Computed values

4H-CdI2 by r2SCAN+rVV10 -> volume 35.9 Å³/atom [measured: CdI2 (P3m1): volume 35.48 Å³/atom (diffraction)]
PtPb2I6 (space group P21/c) by r2SCAN+rVV10 -> volume 38.6 Å³/atom
LuMgBC2 (space group R3m) by DFT-r2SCAN -> volume 14.8 Å³/atom
Mo6OsAs (space group Pm-3) by DFT-PBE -> volume 15.4 Å³/atom
GdTe3 (space group Cmcm) by DFT-r2SCAN -> volume 31.3 Å³/atom
Ni4KAs3 (space group P4/mmm) by DFT-PBEsol -> volume 17.0 Å³/atom
CoCu2O4 (space group R3m) by r2SCAN+U -> volume 9.9 Å³/atom
RhUSi (space group Pnma), spin polarization neglected by DFT-r2SCAN -> volume 16.6 Å³/atom
Ti4Mn3LaO12 (space group Im-3) by DFT-r2SCAN -> volume 10.8 Å³/atom
Be4SiN4 (space group P-43m) by DFT-r2SCAN -> volume 7.3 Å³/atom
Co2KTeO6 (space group P6322) by r2SCAN+rVV10 -> volume 14.3 Å³/atom
B3O4Cl (space group Cmc21) by DFT-r2SCAN -> volume 15.3 Å³/atom
Rb2O (space group P42/mnm) by r2SCAN+rVV10 -> volume 29.4 Å³/atom [measured: Rb2O (Fm-3m): volume 25.52 Å³/atom (diffraction)]
TaVGeC (space group P-6m2) by DFT-r2SCAN -> volume 13.0 Å³/atom
BaCd2(PO4)2 (space group R-3) by DFT-r2SCAN -> volume 13.2 Å³/atom
FeLi3SiO5 (space group C2) by r2SCAN+U -> volume 8.1 Å³/atom
Ta2NbN3 (space group P-6m2) by DFT-r2SCAN -> volume 10.8 Å³/atom
Rb3ReO2N2 (space group Pmn21) by DFT-PBE -> volume 24.9 Å³/atom
MnNaF4 (space group C2/m) by r2SCAN+rVV10 -> volume 12.6 Å³/atom [measured: MnNaF4 (P21/c): volume 12.78 Å³/atom (diffraction)]
AgRbF2 (space group I4/mcm) by DFT-r2SCAN -> volume 18.8 Å³/atom
PdSbTe (space group P213) by DFT-r2SCAN -> volume 24.1 Å³/atom [measured: volume 23.27 Å³/atom (diffraction)]
CaAlTaO5 (space group C2/c) by r2SCANh -> volume 12.5 Å³/atom [measured: CaAlTaO5 (P21/c): volume 12.47 Å³/atom (170 K, diffraction)]
VIrO4 (space group P21212) by DFT-r2SCAN -> volume 9.9 Å³/atom
SnMgLiNa (space group P4/nmm), spin polarization neglected by DFT-r2SCAN -> volume 21.4 Å³/atom